[DFT (PBEsol)] MnTe [Fm-3m], +0.5% biaxial strain in the (111) plane (remark: not the ground state): V/N = 21.9 A^3/atom [lab value: unstrained MnTe (P63/mmc): volume 24.89 Å³/atom (diffraction)]
[LAK] ZrO2 (zirconium(IV) oxide) [No. 137], -0.5% uniaxial strain along [001] (remark: doubtful): direction-averaged hole mass mh (harmonic mean) = 1.496 m0
[DFT (LDA)] MoO3, sheet, -1% biaxial strain in its plane: E_vac − E_VBM = 8.72 eV
[DFT (LDA)] Ni2PdPtSi4 [No. 6], -2% biaxial strain in the (010) plane: distance from Pd to its farthest first-shell neighbor = 2.817 Å, strain perpendicular to the (010) plane = 2.627 %